Computed values

| formula | space group | case | functional | calculated VBM–CBM gap [eV] | experiment |
|---|---|---|---|---|---|
| Zn2AgAu2Ca | P-3m1 | - | r2SCAN+SOC | 0.00 | - |
| BiAg2In | Pmmn | - | PBEsol | 0.00 | - |
| Ba2CdH6 | P-3m1 | on the lattice of Ba2MgH6 | r2SCAN | 1.89 | - |
| SiCN2 | Pmn21 | +3% equibiaxial strain in (001) | HSE06 | 2.91 | - |
| AlIn3P3Sb | R3m | under +1.12% shear between [0001] and [11-20] | HSE06 | 0.16 | - |
| SnInAlSrO6 | R3 | - | HSE06 | 3.78 | - |
| Al3GdLa2Te6 | P1 | - | HSE06 | 0.52 | - |
| 27R-silicon carbide | - | ε_[0001] = +1%, uniaxial | HSE06 | 2.91 | unstrained SiC (8-layer polytype, P63mc): band gap = 2.8 eV (optical) |